Simulation summary

Within DD-PBE0, BeZn3O4 in #121 (P = 5 GPa) is found to have a calculated energy band gap of 4.26 eV. Within DD-r²SCANH+SOC, Au2BrI in #113 (+1% axial strain along [110] at fixed cross-section) is found to have a calculated energy band gap of 2.75 eV. Within GGA-PBEsol, Y2ScIn2 in #71 is found to have a calculated energy band gap of 0.00 eV. Within HSE06 hybrid DFT, PbGe in #8 (fixed SnGe cell) is found to have a calculated energy band gap of 0.00 eV. InBiS2 in #166 was studied in GGA-PBEsol, where its calculated energy band gap equals 0.00 eV. InGaP2 in #115 (SL with (m, n) = (2, 2)) was studied in HISS, where its calculated energy band gap equals 2.24 eV. When Ga0.5In0.5P (alloy, F-43m) is measured, the band gap is 1.98 eV. Within HSE06 hybrid DFT, LaCoH6 in R-3m (-0.5% biaxial strain in the (0001) plane) is found to have a calculated energy band gap of 3.13 eV. Within HSEsol, V8Rh in #139 ([001] axis strained uniaxially by +2.4%) is found to have a calculated energy band gap of 0.00 eV. Within revPBE0, Mg3ZnO4 in #187 is found to have a calculated energy band gap of 4.83 eV. Within AM05, InGa3O6 in #148 is found to have a calculated energy band gap of 1.88 eV. Measurements on In0.5Ga1.5O3 (alloy, monoclinic beta-Ga2O3 type (dominant), C2/m) find a band gap of 4.55 eV (film). ZrPtSSe3 in #6 was studied in HSE06+D3(BJ), where its calculated energy band gap equals 0.53 eV. Cs2K2Mg4SbAs3 in #107 (under biaxial strain of +1.5% in the (001) plane, other dimensions fixed) was studied in HSE06 hybrid DFT, where its calculated energy band gap equals 1.54 eV. Within HSE06 hybrid DFT, RbInO2 in #166 is found to have a calculated energy band gap of 3.63 eV. Within HSE06 hybrid DFT, TiW in #35 is found to have a calculated energy band gap of 0.00 eV. SrAl2Ge2O8 in #147 was studied in mTASK, where its calculated energy band gap equals 6.72 eV. anti-Ruddlesden-Popper Ca4Sb2O in I4/mmm was studied in WC, where its calculated energy band gap equals 0.88 eV. Within GW (G0W0 from r²SCAN), Mg2Cd3S5 in R-3m is found to have a calculated energy band gap of 1.87 eV. HfTiSi in #129 ([110] axis strained uniaxially by +2.4%) was studied in r²SCAN+SOC, where its calculated energy band gap equals 0.00 eV. LuHTeSe in #6 (fixed YHTeSe cell) was studied in rVV10, where its calculated energy band gap equals 0.97 eV. Within sX-LDA, Hg2Be4S3Se3 in P3m1 is found to have a calculated energy band gap of 1.70 eV. TiClI3 in P63mc was studied in PBEsol+DMFT, where its calculated energy band gap equals 1.89 eV. Within DFT-LDA, Cs3RbAuI2Cl in Pm is found to have a calculated energy band gap of 3.22 eV. Within evGW0@PBEsol, Sr3Sc2O5Te in #123 is found to have a calculated energy band gap of 3.63 eV. WAlS4 in C2/m was studied in HSE06 hybrid DFT, where its calculated energy band gap equals 0.56 eV. Within DD-r²SCANH, Cu2Ga2SeTe3 in #5 (under biaxial strain of -3.6% in the (001) plane) is found to have a calculated energy band gap of 1.28 eV. ZrGeO4 in #141 (under biaxial strain of +1% in the (001) plane) was studied in DD-r²SCANH, where its calculated energy band gap equals 7.37 eV. GaAl2P3 in P3m1 (at 0.5 GPa) was studied in HSE06 hybrid DFT, where its calculated energy band gap equals 2.25 eV. Within DFT-LDA, zinc-blende ZnSe in #216 (under biaxial strain of +1% in the (110) plane) is found to have a calculated energy band gap of 1.17 eV. In the lab, unstrained ZnSe (F-43m) shows a band gap of 2.69 eV. Sc2Zr3N4 in P-3m1 was studied in r2SCAN meta-GGA, where its calculated energy band gap equals 0.00 eV. Within HSE06 hybrid DFT, ScAlN2 in P4/mmm (-0.8% biaxial strain in the (001) plane) is found to have a calculated energy band gap of 1.78 eV. Within HSE06 hybrid DFT, TaMo4 in #2 is found to have a calculated energy band gap of 0.00 eV. Within r2SCAN meta-GGA, Cr6N in #162 (fixed Cr6O cell) is found to have a calculated energy band gap of 0.00 eV.